DFT results

Task: estimate the DFT-r2SCAN result for Mg2HfTiN4 (space group P2/m, no. 10) (remark: doubtful).
Answer: electron effective mass m* 0.44 m₀

Task: estimate the WC result for V2Ni2PtPd (space group Pmm2, no. 25) ((100)-plane biaxial strain: -1.5%, cell clamped out of plane).
Answer: electronic DOS in a window of about ±0.2 eV centered on the Fermi energy 0.815 states/eV per atom, strain energy per atom 10.68 meV atom⁻¹ and average in-plane stress (tensile positive) -9.349 GPa

Task: estimate the DFT (LDA) result for Si6C4SnGe (space group Cm, no. 8).
Answer: electronic DOS in a window of about ±0.4 eV centered on the Fermi energy 0.136 states/eV per atom and alloy formation enthalpy from the P3m1 parent compounds Si3C2Sn and Si3C2Ge 2.420 meV atom⁻¹

Task: estimate the DFT-r2SCAN result for Sc3Pt2Al (space group Immm, no. 71) ((001)-plane biaxial strain: -3%, cell clamped out of plane) (remark: without LO-TO splitting).
Answer: highest Γ-point phonon frequency 407 1/cm

Q: What does DFT-r2SCAN give for TaNb5S6 (space group P-31m, no. 162) (+1% isotropic strain within the (0001) plane)?
A: The lattice constant a is 5.753 Å, the cell parameter along the c axis is 6.590 Å, the density ρ is 7.367 g/cc, the average nearest-neighbor distance is 2.522 Å, the shortest Nb nearest-neighbour distance is 2.525 Å and the maximum distance from Nb to its first-shell neighbors is 2.536 Å.

Task: estimate the DFT-r2SCAN result for Bi4O7 (space group P-1, no. 2).
Answer: average volume per atom 15.6 Å3/atom
Experimentally, it has a volume of 15.47 Å³/atom (diffraction).

Task: estimate the DFT-HSE06 result for CaAuAs (space group P-6m2, no. 187) (+4.5% axial strain along [1-100] at fixed cross-section).
Answer: wavenumber of the lowest-lying optical phonon at the Brillouin zone centre (negative if imaginary) 51.93 1/cm

Q: What does DFT-PBEsol give for Li2CO3 (space group P63/mcm)?
A: The average volume per atom is 8.0 Å3/atom.
When Li2CO3 (C2/c) is measured, the volume is 9.74 Å³/atom (diffraction).

Task: estimate the OFR2 result for CrVO4-type InPO4 (space group Cmcm) (remark: doubtful: it relaxed to a cell whose proportions differ from the given one's by over 8%).
Answer: formation energy -2.00 eV per atom

Q: What does DFT-r2SCAN give for BaAl2S4 (space group I422, no. 97)?
A: The lattice constant a is 7.812 Å, the cell parameter along the c axis is 5.890 Å, the density ρ is 2.952 g/cc and the average nearest-neighbor distance is 2.407 Å.

Task: estimate the HISS result for PtB (space group Cmcm, no. 63) (remark: without LO-TO splitting).
Answer: highest Γ-point phonon frequency 727 1/cm

Task: estimate the DFT (LDA) result for HgSO4 (space group Pmn2_1, no. 31).
Answer: average volume per atom 12.2 Å3/atom
Experimentally, it has a volume of 12.59 Å³/atom (diffraction).

Task: estimate the DFT-PBEsol result for Ba5Ta4O15 (space group P-3m1, no. 164).
Answer: average volume per atom 14.1 Å3/atom
Experiment gives it a volume of 14.23 Å³/atom (diffraction).

Task: estimate the DFT-PBEsol result for Ga2InAs3 (space group P3m1).
Answer: wavenumber of the lowest-lying optical phonon at the Brillouin zone centre (negative if imaginary) 42.96 1/cm, lattice thermal conductivity (κxx + κyy + κzz)/3 at 300 K 17.10 W/mK, 300 K lattice thermal conductivity (LTC) transverse to the c axis 18.26 W/mK, c-axis lattice thermal conductivity at 300 K 14.78 W/mK and orientation-averaged phonon thermal conductivity at 300 K for isotopically pure material 17.25 W/mK

Q: What does DFT-HSE06 give for Ca2CdAsSb (space group Cmc2_1, no. 36)?
A: The calculated bandgap energy is 1.35 eV.

Q: What does PET-OMAD-S (machine-learned potential) give for Mg2LuAs2 (space group P-3m1, no. 164)?
A: The single-crystal elastic constant C44 is 39.38 GPa, the Poisson's ratio from the Hill-averaged bulk and shear moduli is 0.323, the longitudinal acoustic velocity (polycrystalline average) is 4.017 km s⁻¹, the aggregate shear-wave velocity VS is 2.053 km s⁻¹ and the elastic-constant Debye temperature TD is 246.0 K.

Q: What does HSEsol give for Ta2AuMg (space group P4/mmm)?
A: The average volume per atom is 17.6 Å3/atom.

Q: What does DFT-PBEsol give for rock-salt BaO (at a pressure of 2 GPa)?
A: The direction-averaged optical dielectric constant is 4.302, the isotropically averaged refractive index n(λ → ∞) is 2.074 and the Δn (ne − no) is 0.000.
In the lab, BaO (Fm-3m) at ambient pressure shows an electronic permittivity of 4 (298 K). In the lab, BaO (rock-salt, Fm-3m) at ambient pressure shows a refractive index of 1.98 (at 589 nm).

Q: What does DFT-PBEsol give for In3Al2GaP6 (space group C2/m, no. 12) (remark: without LO-TO splitting)?
A: The highest Γ-point phonon frequency is 296 1/cm.

Q: What does DFT-PBEsol give for Mg3HgO4 (space group P3m1, no. 156)?
A: The wavenumber of the lowest-lying optical phonon at the Brillouin zone centre (negative if imaginary) is 25.74 1/cm, the lattice thermal conductivity (κxx + κyy + κzz)/3 at 300 K is 6.773 W/mK, the 300 K lattice thermal conductivity (LTC) transverse to the c axis is 9.864 W/mK, the c-axis lattice thermal conductivity at 300 K is 0.592 W/mK and the orientation-averaged phonon thermal conductivity at 300 K for isotopically pure material is 6.967 W/mK.

Q: What does PBE0-1/3 give for GaAlSSe2 (space group Cc, no. 9)?
A: The average volume per atom is 24.2 Å3/atom.

Q: What does DFT-PBEsol give for ScZrCu4Ga2 (space group P-6m2, no. 187)?
A: The single-crystal elastic constant C33 is 225.5 GPa, the single-crystal elastic constant C44 is 53.48 GPa, the Poisson's ratio from the Hill-averaged bulk and shear moduli is 0.291, the longitudinal acoustic velocity (polycrystalline average) is 5.343 km s⁻¹, the aggregate shear-wave velocity VS is 2.900 km s⁻¹ and the elastic-constant Debye temperature TD is 392.0 K.

Q: What does DFT-PBEsol give for Rb2ScCl5 (space group P4/mmm, no. 123) (remark: without LO-TO splitting)?
A: The highest Γ-point phonon frequency is 318 1/cm.

Task: estimate the DFT-PBEsol result for Au2CdSiS4 (space group Pmn2_1, no. 31).
Answer: electron effective mass m* 0.44 m₀